Computed values

* HgLi$_{2}$GeS$_{3}$Se (Cc, #9): r2SCAN-L (remark: doubtful: it includes the strain energy of another functional's geometry) formation energy -0.78 eV per atom
* Ni$_{3}$Mn$_{2}$Ge (P6$_{3}$/mmc, #194): DFT (r2SCAN) volume 12.5 Å³ per atom
* Mn3N2 (I4/mmm): rMS-RPBEl (remark: not the ground state) density of states within about 0.2 eV of the Fermi level 0.732 states/eV per atom, spin polarisation near the Fermi level -17.28 %, largest spin moment on one atom 2.910 μB [experimental value: ordered moment 3.4 μB (for Mn, 11 K, neutron powder diffraction)]
* ordered Sc$_{0.375}$Ga$_{0.125}$Al$_{0.5}$N (Cm, #8), biaxial ε$_{∥}$ = -2%, (010) plane: DFT (r2SCAN) volume 11.7 Å³ per atom